hexagonal HfZrN2 (space group P-6m2, no. 187) | GGA-PBE (remark: doubtful) | average Fermi velocity 5.672 10⁵ m/s
tetragonal CoIrAl2 (space group P4/mmm, no. 123), lattice fixed to that of CoAgAl2 | GGA-PBEsol | ρλ along the c-axis 7.021 10⁻¹⁶ Ω m²
monoclinic Zr2TiMoSi8 (space group P2, no. 3), under uniaxial strain of +2% in the [100] direction | GGA-PBE | volume 15.3 A^3/atom
ε-Ag3Sn (space group Pmmn), +0.8% biaxial strain in the (001) plane | GGA-PBEsol (remark: doubtful: the k-mesh, or the interpolation on it, may be too coarse) | density of electronic states g(E) within roughly 0.2 eV on either side of the Fermi level 0.252 states/eV per atom
orthorhombic Pt2GeSi (space group Pmn21, no. 31), biaxially strained by -0.75% in the (010) plane | GGA-PBE | largest Ge–ligand distance in the first coordination shell 2.999 Å | out-of-plane strain ε⊥ for the (010) orientation 0.913 %
rhombohedral As2FeAlO6 (space group R3m, no. 160) | PET-OMat-S (machine-learned potential) | compression modulus 90 GPa
B3 BeS | PBE0@PBE | computed band gap Eg 4.80 eV; vs experiment: band gap 5.5 eV
AlNi (space group R-3m) | GGA-PBEsol | volume 12.2 A^3/atom; vs experiment: AlNi (Pm-3m): volume 11.96 Å³/atom (diffraction)
triclinic LuAgV4O12 (space group P-1, no. 2) | GGA-PBEsol | formation energy from the elements -2.38 eV atom⁻¹
zinc-blende GaSb (space group F-43m) | GGA-PBEsol | mass density 5.569 g/cm^3 | average nearest-neighbor distance 2.647 Å | lattice parameter a 6.113 Å | ⟨d⟩ from the Sb site to its 4 NNs 2.647 Å; vs experiment: density 5.614 g/cm³ (zincblende), a = 6.09 Å (cubic, single crystal)
hexagonal ZrPt6Si6 (space group P6/mmm, no. 191), at 10 gigapascals | GGA-PBEsol | volume 14.6 A^3/atom
LiNbV2O8 (space group Pmmn) | r²SCAN | magnetization M 0.00 μB/atom
trigonal Al2SeS (space group P3m1, no. 156) | PBE+D3(BJ) | hole eff. mass (directional harmonic avg.) 0.521 m₀
Ga4TeSe2S (space group P3m1), P3m1 order with 25% unlike pairs | PBE0@PBE | computed band gap Eg 1.94 eV
tetragonal NbCrN2 (space group P4/mmm, no. 123), under uniaxial strain of +3% in the [100] direction | r²SCAN | magnetization M 0.65 μB/atom
cubic SrZrO3 (space group Pm-3m, no. 221) | SevenNet-0 (machine-learned potential) | isotropic aggregate VP 7.322 km s⁻¹ | speed of sound (shear waves, polycrystal) 4.113 km s⁻¹ | ΘD (elastic) 555.1 K
tetragonal BaSrZr2O6 (space group P4/mmm, no. 123), biaxially strained by -1.5% in the (001) plane | GGA-PBE | electron effective mass m* 0.48 m₀
Si2GeO6 (space group C2) | vdW-DF2 | volume 13.2 A^3/atom
cubic BaCaTi2O6 (space group Fm-3m, no. 225), biaxially strained by +1.2% in the (001) plane | GGA-PBEsol | computed band gap Eg 1.72 eV
monoclinic YScN2 (space group C2/m, no. 12), biaxially strained by +3% in the (001) plane | vdW-DF-C09 | computed band gap Eg 0.00 eV
orthorhombic NaFeVO4 (space group Cmcm, no. 63) | PBE+U | largest local magnetic moment (spin contribution) 3.730 Bohr magnetons
monoclinic Li2LuBiS4 (space group C2/m, no. 12) | SevenNet-l3i5+D3(BJ) (machine-learned potential) | volume 19.6 A^3/atom
trigonal Hf5S6Se4 (space group P3m1, no. 156), biaxially strained by +1% in the (0001) plane | PBE+D3(BJ) | E_strained − E_unstrained 1.773 meV per atom | mean in-plane normal stress in the tension-positive convention 1.522 GPa
double perovskite Na2LiAlH6, under uniaxial strain of +1% in the [110] direction | PET-OMAD-S (machine-learned potential) | E_strained − E_unstrained 0.212 meV per atom | uniaxial stress (tension positive) 0.699 GPa